Computed values

Al2SiTe (space group I-42d) by HSE06 -> computed least direct gap 1.59 eV, computed band gap with spin-orbit coupling 1.47 eV, density 3.30 g/cm³, energy above competing phases 36 meV/atom
Ba$_{3}$SrRu$_{2}$O$_{9}$ (space group C2/c, #15) by HSE06 -> computed least direct gap 2.79 eV
SrCaSn (space group Pnma, #62) by HSE06 -> computed least direct gap 0.67 eV
ZnPdP2O7 (space group Imma) by HSE06 -> computed least direct gap 2.15 eV, computed band gap with spin-orbit coupling 2.07 eV
lutetium oxysulfide (space group P$\bar{3}$m1, #164) by HSE06 -> computed least direct gap 4.27 eV [experiment: band gap 4.48 eV (powder, diffuse reflectance)]
CaNiO$_{2}$ (space group R$\bar{3}$m, #166) by r²SCAN+U -> computed least direct gap 4.02 eV
Zn$_{2}$C$_{8}$O$_{8}$N$_{12}$H$_{20}$BrCl$_{3}$ (space group P1, #1) by HSE06+D3 -> computed least direct gap 6.07 eV, computed band gap with spin-orbit coupling 5.90 eV, density 2.16 g/cm³, energy above competing phases 22 meV/atom
GaOF (space group P4$_{1}$2$_{1}$2, #92) by HSE06 -> computed least direct gap 5.12 eV, computed band gap with spin-orbit coupling 5.12 eV, density 5.07 g/cm³, energy above competing phases 9 meV/atom
CdZn2Se3 (space group Cc) by HSE06 -> computed least direct gap 2.07 eV
MgGeAs2 (space group I-42d) by HSEsol -> computed least direct gap 1.57 eV, computed band gap with spin-orbit coupling 1.51 eV, density 4.24 g/cm³, energy above competing phases 12 meV/atom
HgZn$_{2}$Te$_{3}$ (space group Cc, #9) by HSE06+D3 -> computed least direct gap 1.56 eV, computed band gap with spin-orbit coupling 1.25 eV, density 6.74 g/cm³, energy above competing phases 3 meV/atom
Ag$_{2}$CdSiS$_{4}$ (space group Pmn2$_{1}$, #31) by HSE06 -> computed least direct gap 2.21 eV [experiment: band gap 2.56 eV (powder, diffuse reflectance)]
ordered Mg$_{0.25}$Hg$_{0.75}$S (space group P$\bar{4}$3m, #215) by HSE06 -> computed least direct gap 1.34 eV, computed band gap with spin-orbit coupling 1.33 eV
ordered ZnSn$_{0.5}$Si$_{0.5}$P$_{2}$ (space group I$\bar{4}$, #82) by HSE06 -> computed least direct gap 2.17 eV, computed band gap with spin-orbit coupling 1.91 eV
K$_{3}$MnCrO$_{8}$ (space group R3m, #160) by HSE06 -> computed least direct gap 2.10 eV
Sr$_{7}$Mn$_{4}$O$_{13}$ (space group P2$_{1}$/c, #14) by HSE06 -> computed least direct gap 3.63 eV